Simulation summary

At the AM05 level, Cd3GeN (Pm-3m) shows a mean density of states in a window of roughly ±0.2 eV centred on E_F of 0.476 states/eV per atom.
According to PET-OMAD-S+D3(BJ) (machine-learned potential), chlorine (Cmce) (remark: doubtful: it relaxed to a cell whose proportions differ from the given one's by over 8%; without LO-TO splitting) has a highest phonon wavenumber at q = 0 (without LO–TO splitting) of 467 cm-1. Experimentally, it has a highest zone-centre phonon of 540 cm⁻¹ (15 K, Raman spectroscopy).
According to r²SCAN, AgHf2Ti (P4/mmm) (remark: without LO-TO splitting) has a highest phonon wavenumber at q = 0 (without LO–TO splitting) of 236 cm-1.
According to vdW-DF2, BeZnTe2 (Pmn21) has a frequency of the lowest Γ-point optical mode (negative values denote imaginary frequencies) of 44.90 cm-1.
At the GGA-PBEsol level, ordered InP0.5As0.25Sb0.25 (I-42m) (remark: without LO-TO splitting) shows a highest phonon wavenumber at q = 0 (without LO–TO splitting) of 299 cm-1.
According to DFT-LDA, TaNiGa (I4mm) has a volume per atom of 13.5 Å³/atom.
At the PET-MAD-S 1.6 (machine-learned potential) level, ordered ZrNbAl0.5Ga0.5 (Cmcm) shows a volume per atom of 19.5 Å³/atom.
At the HSE level, Zr2Sn (I4/mcm) shows a C33 of 229.3 GPa, a C44 of 90.28 GPa, an isotropic Poisson ratio (VRH) of 0.234, a polycrystalline P-wave velocity of 5.365 km/s, a transverse sound velocity v_t of the polycrystalline aggregate of 3.163 km/s and a Debye temperature from elastic constants of 368.5 K.